First-principles data

Ga2O3 [P3121] by DFT (PBEsol) (remark: without LO-TO splitting) -> top zone-centre optical mode 799 cm-1 [measured: Ga2O3 (monoclinic beta, C2/m): highest zone-centre phonon 766.7 cm⁻¹ (single crystal, 300 K, Raman scattering)]
Al₃PAs₂ [Imm2] by DFT (PBEsol) -> cell parameter a 3.968 Å, b-axis lattice constant 11.90 Å, length of lattice vector c 5.608 Å, ρ_calc 3.284 g/cc, mean nearest-neighbour (NN) spacing 2.401 Å, minimum first-shell distance around P 2.373 Å
SnGeSi₂O₈ [Cmm2], -3% biaxial (001) strain at constant perpendicular cell length by DFT (PBEsol) -> conduction-band effective mass 0.36 mₑ
Li₂BiNbO₆ [P4/m] by WC -> electronic density of states near the Fermi level (within about 0.2 eV) 0.048 states/eV per atom
CrSBr [Pmmn] by WC -> largest local magnetic moment (spin contribution) 2.701 μB [measured: ordered moment 3.09 μB (orthorhombic FeOCl-type, for Cr, 1.8 K, neutron powder diffraction)]
Ta₆CN₂ [P312] by PET-OMAD-S (machine-learned potential) -> modulus of rigidity (Hill average) 134.0 GPa, Young's modulus E in the Hill approximation 343.9 GPa, second-order elastic constant C11 426.9 GPa, second-order elastic constant C12 170.6 GPa, second-order elastic constant C13 189.1 GPa, second-order elastic constant C33 427.6 GPa
Ga8Te3Se3S2 [Pm] by PET-OMAD-S+D3(BJ) (machine-learned potential) -> lowest zone-center optical phonon frequency (negative if imaginary) 24.32 cm-1
SnGeSeTe, sheet, -0.8% uniaxial strain along a shortest lattice vector by rev-vdW-DF2 -> cell parameter a 4.180 Å, b-axis lattice constant 4.608 Å, mean nearest-neighbour (NN) spacing 2.728 Å, separation of the outermost nuclei along the surface normal 8.716 Å, minimum first-shell distance around Sn 2.740 Å, distance from tin to the furthest atom in its first coordination sphere 3.265 Å
CoCuIn2 [P4/mmm] by DFT (LDA) (remark: not the ground state) -> electronic density of states near the Fermi level (within about 0.2 eV) 0.483 states/eV per atom, average electron speed at the Fermi level 5.015 10⁵ m/s, spin polarization near EF -19.89 %, largest local magnetic moment (spin contribution) 0.554 μB
Sn4Ge2Se3Te3 [P3m1] by PET-OMat-S (machine-learned potential) -> second-order elastic constant C44 20.81 GPa, νH 0.269, speed of sound (longitudinal, polycrystalline) 2.962 km s⁻¹, transverse elastic wave velocity in the polycrystal 1.665 km s⁻¹, ΘD (elastic) 179.3 K
YSc3Ga2N6 [P3m1] by r²SCAN0 -> theoretical band gap Eg 2.20 eV
MnBi₂Te₄, sheet by LDA (VWN) -> net spin moment 0.71 μ_B/atom
ilmenite-type MgSiO₃, +2% uniaxial deformation along [0001], cell otherwise fixed by DFT (PBEsol) -> mean nearest-neighbour (NN) spacing 1.825 Å, minimum first-shell distance around Si 1.779 Å, distance from silicon to the furthest atom in its first coordination sphere 1.833 Å
BaSrSi4 [I-4m2], +1.5% biaxial strain in the (001) plane by DFT (PBEsol) -> (001) out-of-plane strain -0.518 %
Na₃CoO₃ [I4̄3m] by DFT (PBE) -> cell parameter a 9.607 Å, ρ_calc 2.635 g/cc, mean nearest-neighbour (NN) spacing 2.034 Å, minimum first-shell distance around Co 1.786 Å, distance from cobalt to the furthest atom in its first coordination sphere 1.786 Å
MgMoO₄ [I4₁/amd], at the lattice parameters of MgCrO₄ by hybrid DFT (HSE06) -> theoretical lowest direct bandgap 4.983 eV [measured: MgMoO4 (C2/m): optical gap 4.97 eV (the energy at which the edge's Urbach tails converge, from 100 to 500 K, by optical absorption, on a single crystal)]
PX-phase PbTiO₃ by DFT (PBEsol) -> cell parameter a 12.38 Å, length of lattice vector c 3.777 Å, ρ_calc 6.954 g/cc, mean nearest-neighbour (NN) spacing 1.916 Å, minimum first-shell distance around Ti 1.773 Å, distance from titanium to the furthest atom in its first coordination sphere 1.951 Å [measured: a = 12.385, c = 3.82 Å (293 K, diffraction); PbTiO3 (P4mm): density 7.9 g/cm³ (single crystal)]
Ga4PAs3 [P3m1], at 3 GPa by GFN1-xTB (tight binding) -> mean atomic volume 22.5 Å³/atom
V2WMoTe8 [P3m1] by rev-vdW-DF2 -> electronic density of states near the Fermi level (within about 0.4 eV) 0.357 states/eV per atom, spin polarization near EF -17.90 %, largest local magnetic moment (spin contribution) 0.861 μB
Ge₃Si [P3m1], (0001)-plane biaxial strain: +0.75% by PBE0 -> theoretical lowest direct bandgap 1.395 eV
InBNP [P3m1] by DFT (PBEsol) -> ΔEf -0.20 eV per atom
Y₃CrCu₅ [R3̄] by DFT (PBE) -> ΔEf -0.10 eV per atom
HgZn₅Te₆ [Cm], (100)-plane biaxial strain: -3% by Stillinger-Weber (force field) -> mean atomic volume 28.2 Å³/atom
WMo₂SnTe₈, sheet, +0.75% in-plane uniaxial strain perpendicular to the shortest lattice vector by PBE+D3(BJ) -> electronic density of states near the Fermi level (within about 0.2 eV) 0.471 states/eV per atom, strain energy per atom 0.330 meV atom⁻¹, σ2D (uniaxial, tensile positive) 0.909 N/m